Calculated properties

Within GGA-PBE, the Ti-Ta-Al compound Ti$_{3}$Ta$_{2}$Al$_{15}$ (I4/mmm, #139) is found to have a bulk modulus K of 116 GPa. Within r²SCAN+rVV10, the yttrium palladium antimonide Y$_{2}$PdSb$_{2}$ (P6$_{3}$mc, #186) is found to have a computed E$_{g}$ of 0.0 eV. Within GGA-PBE, holmium palladium germanide (HoPd2Ge2) (I4/mmm) is found to have a cell volume per atom of 18 A^3/atom. Experiment gives it a volume of 17.78 Å³/atom (diffraction). alpha-lithium metaaluminate was studied in r²SCAN0, where its computed smallest direct gap equals 10.19 eV, its theoretical density equals 3.50 g cm⁻³ and its energy relative to competing phases equals -89 meV atom⁻¹. When it is measured, the density is 3.401 g/cm³ (α). CaAl2Si2-type BaMg$_{2}$As$_{2}$ was studied in HSEsol, where its computed smallest direct gap equals 2.21 eV, its theoretical density equals 4.23 g cm⁻³ and its energy relative to competing phases equals -126 meV atom⁻¹. Within r²SCAN, the gadolinium protactinium oxide GdPaO$_{4}$ (I4$_{1}$/amd, #141) is found to have a computed smallest direct gap of 3.15 eV. Within r²SCAN, ScMoB3 (I41/amd) is found to have a modulus of elasticity in shear of 224 GPa and a Young's modulus E of 518 GPa. Within GGA-PBE, NaHF$_{2}$ (sodium hydrogen fluoride) (I-4m2, #119) (spin-paired calculation) is found to have a cell volume per atom of 17 A^3/atom. In experiments on NaHF2 (R-3m), the volume is 11.98 Å³/atom (diffraction). Within r²SCANh, KAs$_{3}$O$_{4}$Cl$_{2}$ (P1, #1) is found to have a computed smallest direct gap of 4.68 eV, a theoretical density of 2.79 g cm⁻³ and an energy relative to competing phases of 72 meV atom⁻¹. the lanthanum copper iron oxide La$_{2}$CuFeO$_{6}$ (R-3, #148) was studied in r²SCAN+U, where its ΔE$_{f}$ equals -2.5 eV atom⁻¹. CsCuZrTe3 (Cmcm) was studied in GGA-PBE, where its cell volume per atom equals 33 A^3/atom. Cs$_{2}$AuO$_{2}$I (Cmcm, #63) was studied in r²SCAN, where its magnetic moment per atom equals 0.0 μ_B/atom. Within r²SCAN, BaLu2ZnO5 (I4/mcm) is found to have a theoretical density of 8.94 g cm⁻³, an energy relative to competing phases of 55 meV atom⁻¹ and a cohesive energy of 6.03 eV atom⁻¹. the potassium titanium oxide K$_{5}$Ti$_{3}$O$_{8}$ (P-1, #2) was studied in r²SCAN+U, where its ΔE$_{f}$ equals -2.5 eV atom⁻¹. Within GGA-PBEsol, the iridium osmium oxide IrOs$_{2}$O$_{6}$ (P4$_{2}$/mnm, #136) is found to have a ΔE$_{f}$ of -1.0 eV atom⁻¹. Within r²SCAN, the rubidium europium tantalum oxide RbEu$_{2}$Ta$_{3}$O$_{10}$ (P4/mmm, #123) is found to have a theoretical density of 7.72 g cm⁻³, a cohesive energy of 6.75 eV atom⁻¹ and a total density of states (TDOS) at E$_{F}$ of 0.27 per eV per atom. the scandium cobalt hydride ScCoH$_{6}$ (C2/c, #15) was studied in r²SCAN, where its magnetic moment per atom equals 0.0 μ_B/atom. the barium chromium oxide BaCrO$_{2}$ (Cmcm, #63) was studied in r²SCAN+U, where its ΔE$_{f}$ equals -2.4 eV atom⁻¹. Within HSE, the strontium holmium oxide SrHo$_{2}$O$_{4}$ (Pnma, #62) (remark: 4f moments left out) is found to have a magnetic moment per atom of 0.0 μ_B/atom. Within r²SCAN+U, the radium iron ruthenium oxide Ra$_{2}$FeRuO$_{6}$ (R-3m, #166) is found to have a maximum atomic magnetic moment μ$_{max}$ of 3.98 μB, a saturation magnetisation μ_0M_s of 0.00 T and a ferromagnetic stabilization energy relative to the lowest competing magnetic order of -107 meV per magnetic atom. the potassium zinc hydride K$_{3}$ZnH$_{5}$ (I4/mcm, #140) was studied in r²SCAN, where its magnetic moment per atom equals 0.0 μ_B/atom. SrGe2N2 (P-3m1) was studied in r²SCAN, where its theoretical density equals 5.17 g cm⁻³ and its cohesive energy equals 3.95 eV atom⁻¹. BPH$_{3}$F$_{5}$ (P1, #1) was studied in r²SCAN+D4, where its theoretical density equals 2.18 g cm⁻³. Within r²SCAN+rVV10, RbAlF$_{4}$ (rubidium tetrafluoroaluminate) (P4/mmm, #123) is found to have a computed smallest direct gap of 8.48 eV.